Calculated properties

According to r2SCAN, rhombohedral CaPdBi2O6 (R3, no. 146) has a volume of 14.0 Å³ per atom.
According to LDA, tetragonal AgHg2InSe4 (I-42m, no. 121) has a volume of 27.4 Å³ per atom.
At the r2SCAN level, InGa5B2P8 (R3m) shows a ρ of 4.058 g cm⁻³, an average nearest-neighbour interatomic distance of 2.227 Å, a unit-cell edge length a of 3.742 Å, a c-axis length of 74.19 Å and an avg. 1NN shell distance (P site) of 2.301 Å.
At the r2SCAN level, orthorhombic ZnAlB4 (Immm, no. 71) shows an E_form of 0.10 eV atom⁻¹.
As measured, unstrained Si (4-layer polytype, P63/mmc) has a band gap of 1.2 eV (optical transmission). At the r2SCANh level, 2H-Si (shear strain of +1.5% between the [1-100] and [0001] directions) shows a calculated Eg of 1.03 eV.
At the LDA level, monoclinic AsFCl2 (Cm, no. 8) (under an applied pressure of 3 GPa) shows a volume of 19.3 Å³ per atom.
According to HSE06, tetragonal ordered NbW0.5Mo0.5 (P4mm, no. 99) has a density of states within about 0.2 eV of the Fermi energy of 0.517 states/eV per atom and an average band velocity magnitude at EF of 8.118 10⁵ m/s.
According to WC, tetragonal BaScGeF (P4/nmm, no. 129) (+2% biaxial (110) strain at constant perpendicular cell length) has a total energy per atom referenced to zero strain of 5.446 meV atom⁻¹ and a mean in-plane stress σ∥ (positive = tensile) of 1.827 GPa.
According to LDA, orthorhombic Ga2NP (Pmc2_1, no. 26) has a calculated Eg of 0.18 eV.
At the HSEsol level, orthorhombic Cu5Ga (Cmmm, no. 65) (remark: without LO-TO splitting) shows a top zone-centre optical mode of 234 cm-1.
At the r2SCAN+rVV10 level, rhombohedral Tl6MoO12 (R-3, no. 148) shows a calculated lowest direct band-gap energy E_dir of 0.678 eV.
According to PBEsol, orthorhombic MnIr2 (Cmmm, no. 65) (+3.6% [010] uniaxial strain) has a volume of 13.5 Å³ per atom.